We ran PET-MAD-S 1.6 (machine-learned potential) on orthorhombic Nb2TaCN2 [No. 44] and found that its atomic volume is 11.0 Å³/atom. We ran Tersoff (force field) on the (001) surface of monoclinic Si2C3 [No. 12] (thickness t = 4.2 Å) and found that its surface energy σ is 1.99 J/m2. When an isolated sheet of tetragonal SnCuO2 [No. 99] (layer count 1) is calculated with PBE+D3(BJ), the mean nearest-neighbor separation is 2.022 Å, the distance between the outermost atomic planes is 1.563 Å and the unit-cell parameter a is 3.821 Å. We ran r2SCAN on Bi_Te (next to 3 Cd and 1 Mn) in orthorhombic MnCd3Te4 [No. 25] (1 out of 16) and found that its net μ_spin per cell is 1 μ_B and its maximum local spin moment is 4.396 μ_B. When the (110) surface of L10 ZnNi [No. 123] (thickness t = 7.7 Å) is calculated with PBEsol, the work function is 4.58 eV. When monoclinic Ga2Al6P7N [No. 8] is calculated with PBE, the conduction-band effective mass is 0.19 m_e. We ran PBEsol on tetragonal NbNO [No. 109] and found that its formation enthalpy is -1.81 eV/atom. When the (11-20) surface of rhombohedral ordered Hf0.5Ti0.5C [No. 166] (thickness t = 4.8 Å) is calculated with PBE, the surface energy σ is 3.57 J/m2. When the (111) surface of cubic Co (cobalt metal) [No. 225] (thickness t = 12.2 Å) is calculated with PBEsol, the DOS within ~0.2 eV of EF is 1.000 states/eV per atom, the spin polarization near EF is -69.50 % and the maximum local spin moment is 1.746 μ_B. We ran PBE on a neutral Cd-on-Ga antisite in MgCdGa4O8 [F-43m] (28-atom cell) and found that its mean outward NN displacement Δr around the defect is 0.189 Å and its maximum host-atom displacement is 0.239 Å. When the (0001) surface of C40 niobium disilicide [No. 181] (thickness t = 8.8 Å) is calculated with revPBE (remark: doubtful: it includes the strain energy of another functional's geometry), the surface energy σ is 2.09 J/m2. We ran SCAN on the (11-20) surface of trigonal Si2CGe [No. 156] (thickness t = 10.3 Å) and found that its DOS within ~0.2 eV of EF is 0.155 states/eV per atom. When orthorhombic GeSi2O6 [No. 21] is calculated with PBE, the conduction-band effective mass is 0.55 m_e. When the (100) surface of GeSi5 [I-4m2] (7.7 Å film, hydrogen-capped) is calculated with WC, the ionization potential is 4.67 eV. When a sheet of CrBr2 [C2/m] (1 layer) is calculated with PBE+D3(BJ) (remark: not the ground state), the CBM depth below vacuum is 4.30 eV. When the (311) surface of Ni [Fm-3m] (11.4 Å film) is calculated with PBE, the net magnetic moment μ is 0.65 μ_B/atom. We ran PET-OMat-S (machine-learned potential) on orthorhombic ordered Hf0.5Ti0.5Ge [No. 38] and found that its formation enthalpy is -0.47 eV/atom. When Y2ScInN4 [Cm] is calculated with PBE, the formation enthalpy is -1.23 eV/atom. We ran PET-OMat-S+D3(BJ) (machine-learned potential) on LiCuCl2 [P3m1] and found that its GH is 7.79 GPa, its aggregate Young's modulus Y (VRH) is 22.05 GPa, its elastic tensor component C11 is 58.34 GPa, its elastic tensor component C12 is 46.29 GPa, its elastic tensor component C13 is 29.73 GPa and its elastic tensor component C33 is 65.79 GPa. When an isolated sheet of hexagonal WS2 (tungsten(IV) sulfide) [No. 194] (5-layer) is calculated with LDA, the CBM depth below vacuum is 4.34 eV. In experiments on WS2 (R3m), the electron affinity is 3.62 eV (film, 1 layer, inverse photoemission with UPS). When tetragonal ordered Al0.5In0.5 [No. 123] is calculated with PBE+D3(BJ), the bulk resistivity × MFP, c direction is 5.069 10⁻¹⁶ Ω m². We ran PBEsol on monoclinic ordered Cs0.25Rb0.75BaI3 [No. 6] and found that its harmonic mean of the directional hole effective masses is 0.950 m_e and its E_mix (ref. CsBaI3 and RbBaI3, both Pnma) is 0.289 meV/atom. We ran r2SCAN on v_Cd^{0} in rhombohedral CdHfO3 (cadmium hafnate) [No. 161] (supercell size: 70 atoms) (remark: doubtful: the moment doesn't fit the electron count, so bands are partly filled on this k-mesh) and found that its net μ_spin per cell is 1.445 μ_B and its maximum local spin moment is 0.078 μ_B. We ran LDA (VWN) on the (100) surface of tetragonal GaSb (gallium(III) antimonide) [No. 119] (thickness t = 10.9 Å) and found that its DOS within ~0.2 eV of EF is 0.371 states/eV per atom. When the (10-10) surface of NiAs-type CuSn [No. 194] (thickness t = 7.1 Å) is calculated with r2SCAN, the work function is 4.25 eV. We ran PBEsol on the (10-10) surface of hexagonal TaC (tantalum(IV) carbide) [No. 186] (thickness t = 11.8 Å) (remark: doubtful) and found that its DOS within ~0.2 eV of EF is 0.364 states/eV per atom. When C_i^{0} in trigonal TiZrHfN3 [No. 156] (supercell size: 24 atoms) is calculated with PBEsol, the maximum host-atom displacement is 1.282 Å. We ran PET-MAD-S 1.6 (machine-learned potential) on Si_Ge^{0} (next to 4 Ge) in cubic ordered Si0.375Ge0.625 [No. 215] (Ge-rich environment, 32 atoms per supercell) and found that its formation energy is 0.01 eV. We ran LDA on an isolated sheet of orthorhombic Sn2AsBr [No. 31] (layer count 1) and found that its ionization potential is 5.41 eV. When 2H-WTe2 [P63/mmc] is calculated with rev-vdW-DF2, the unit-cell parameter a is 3.536 Å, the cell length c is 14.11 Å, the crystal density is 9.543 g/cm^3, the mean nearest-neighbor separation is 2.737 Å and the average interlayer spacing is 7.057 Å. Measurements on WTe2 (orthorhombic, Pmn21) find a density of 9.51 g/cm³. We ran HSE06@PBE on trigonal MoZrTeO8 [No. 156] and found that its calculated energy gap is 5.09 eV. When the (100) surface of orthorhombic Ga3PAs2 [No. 44] (thickness t = 3.9 Å) is calculated with PBEsol, the mean nearest-neighbor separation is 2.336 Å, the z_max − z_min of the slab's atomic positions is 2.567 Å and the smallest interatomic separation is 2.288 Å.